First-principles data

According to TM, tetragonal ditantalum silicide (Ta₂Si) (#140) has a density of states N(E) averaged over approximately E_F ± 0.4 eV of 0.582 states/eV per atom.
At the GGA-PBEsol level, trigonal K₂NaRhH₆ (#164) shows a volume of 16.3 Å³ per atom.
At the MACE-MPA-0 (machine-learned potential) level, rock salt cadmium monosulfide (#225) (+3% biaxial strain in the (111) plane) shows a volume of 21.5 Å³ per atom. In experiments on unstrained CdS (F-43m), the volume is 24.81 Å³/atom (diffraction).
According to rev-vdW-DF2, triclinic MgGa₂Te₃Se (#1) (remark: doubtful: it includes the strain energy of another functional's geometry) has an enthalpy of formation of -0.53 eV per atom.
According to GGA-PBEsol, Mo2Ru (Cmme) has a density of states N(E) averaged over approximately E_F ± 0.2 eV of 1.048 states/eV per atom, a free-carrier plasma energy averaged over all directions of 6.522 eV and a ρ_0λ averaged over transport directions of 6.546 10⁻¹⁶ Ω m².
At the PET-OMat-S+D3(BJ) (machine-learned potential) level, AcRhH6 (R-3m) shows a volume of 9.3 Å³ per atom.
According to r2SCAN+rVV10, NbF4 (I4/mmm) (-2% uniaxial strain along [100]) (remark: without LO-TO splitting) has a maximum zone-center phonon frequency (no LO-TO splitting) of 612 cm-1.
At the HSE level, monoclinic W₂Ta₂C₃ (#12) shows a minimum optical phonon frequency ω_min at the Γ point (imaginary modes negative) of 115.3 cm-1.
At the GGA-PBEsol level, W (Im-3m) (+2.25% uniaxial strain along [110]) shows a volume of 15.8 Å³ per atom. In the lab, unstrained W (Im-3m) shows a volume of 15.85 Å³/atom (diffraction).
According to HSE, Ge2AlGa3O8 (P1) has a calculated E_g of 4.70 eV.
According to HISS, TiRh2In (Fm-3m) has a minimum optical phonon frequency ω_min at the Γ point (imaginary modes negative) of 150.5 cm-1.
At the GGA-PBEsol level, MgInAlO4 (R3m) (+1% uniaxial strain along [0001]) shows a strain energy of 0.634 meV atom⁻¹ and a uniaxial stress (tension positive) of 1.985 GPa.
According to GGA-PBEsol, orthorhombic Ga₃AsBi₂ (#36) has a Debye characteristic temperature from elastic data of 212.3 K.
According to HSE06+D3(BJ), trigonal HfMoS₃Te (#156) (at 1 GPa) has a volume of 19.3 Å³ per atom.
According to DFT-LDA, cubic NbTi₂ (#227) has a density of states N(E) averaged over approximately E_F ± 0.2 eV of 2.013 states/eV per atom and a max. atomic spin moment m_s of 0.000 Bohr magnetons.
According to HSE, trigonal Sc₃LuO₆ (#156) has a ρ_calc of 5.897 g/cm3, a mean NN distance of 2.127 Å, a lattice parameter a of 3.418 Å, a length of lattice vector c of 11.29 Å and an average distance from the Sc site to the atoms in its nearest-neighbour shell of 2.205 Å.
According to B3LYP, monoclinic YCuSnSe₂S (#9) (+2.4% biaxial strain in the (100) plane, other dimensions held) has a calculated minimum direct band gap of 2.625 eV.
At the r²SCAN level, TaNb2W2Ti (Cmmm) shows a density of states N(E) averaged over approximately E_F ± 0.2 eV of 1.088 states/eV per atom, a free-carrier plasma energy averaged over all directions of 6.008 eV and a ρ_0λ averaged over transport directions of 7.062 10⁻¹⁶ Ω m².
At the TM level, Ta3W2Mo (Cmm2) shows a density of states N(E) averaged over approximately E_F ± 0.2 eV of 0.731 states/eV per atom.
According to r²SCAN, Na2YSbO4 (P2/m) has a hole conductivity effective mass (directional harmonic mean) of 0.989 m₀.
According to rVV10, Ge2S3 (R-3) (-2% uniaxial strain along [0001]) has a strain energy of 0.693 meV atom⁻¹ and a uniaxial stress (tension positive) of -0.524 GPa.
According to GW (G₀W₀@r2SCAN), orthorhombic ZrSn₃O₈ (#47) has a calculated E_g of 3.47 eV.
At the HSEsol level, TaVWRu (P4mm) shows a minimum optical phonon frequency ω_min at the Γ point (imaginary modes negative) of 131.3 cm-1.
At the r²SCAN level, tetragonal Zr₄Ta₄ZnAu₃ (#107) shows a volume of 19.0 Å³ per atom.